Computed values

PbLi₄S₄ (I4̄2m) by r²SCAN+rVV10 => magnetization M 0.00 μ_B/atom
lithium-doped ZnO with a dopant concentration of 10^15.4 cm⁻³, grown at 1000 °C and anion share 0.94 by HSE (33% exact exchange) defect energies in mass-action equations => position of the Fermi level at 300 K 0.444 eV, common logarithm of the solubility per cubic centimeter 20.06, supersaturation of the dopant -1.18 eV
Cd₂PbBr₆ (R3̄m), (0001) facet by r²SCAN+rVV10 => surface formation energy 0.10 J/m²
AuPdDySi₂ (I4̄m2) by DFT (r2SCAN) => ΔHf -0.81 eV/atom
CuAgO₂ (P6₃/mmc) by DFT (r2SCAN) => ΔHf -0.51 eV/atom
cubic CeO₂ by DFT (r2SCAN) => G-modulus 78 GPa, Young's modulus (Y) 206 GPa; vs experimental value: shear modulus 82.7 GPa (cubic fluorite, ceramic, ultrasonic shear sound speed and XRD density), Young's modulus 249 GPa (fluorite, polycrystal, 298 K)
LaNCl (C2/m), (001) facet by r²SCAN+rVV10 => E_vac − E_VBM 4.39 eV
CdTe with 25% ZnTe, doped with 10^17.4 cm⁻³ As, grown at 420 °C with anion share 0.2 by our DFT code (r²SCAN) => log₁₀ of the valence-band hole concentration in cm⁻³ 17.33, supersaturation of the dopant -0.453 eV
GaInSb₂ deformed to +1.5% strain by HSE with spin-orbit coupling, exact exchange interpolated by composition => energy of the lowest X or L valley above the Γ valley 0.386 eV
Cu3TaTe4 (P-43m) by DD-RSH-CAM with spin-orbit coupling => offset of the lowest direct gap above the band gap calculated with DD-RSH-CAM 0.68 eV
Pb₃Te₄ (R3̄m) by r²SCAN+rVV10 => ΔHf -0.29 eV/atom
Cs2Ag3Te2F (C2/m), (11-1) surface by r²SCAN+rVV10 => surface formation energy 0.37 J/m²
Bi₂Ca (Cmcm) by DFT (PBE) => theoretical energy band gap 0.00 eV; vs experimental value: band gap 0 eV (a metal, no gap)
BeAlB (F-43m) by r²SCAN+rVV10 => density ρ 2.57 g cm⁻³, energy relative to the most stable decomposition products -34 meV/atom, atomisation energy per atom 4.73 eV/atom
sample of SnO grown at 300 °C (anion share 1) with 10^19.56 Na and 10^19.4 Pb dopant atoms per cubic centimeter by VASP (PBEsol) => log₁₀ of the valence-band hole concentration in cm⁻³ 19.60, common logarithm of the solubility per cubic centimeter 17.90, supersaturation of the dopant 0.233 eV
BiRhTe (P213), (110) surface by r²SCAN+rVV10 => surface formation energy 1.17 J/m²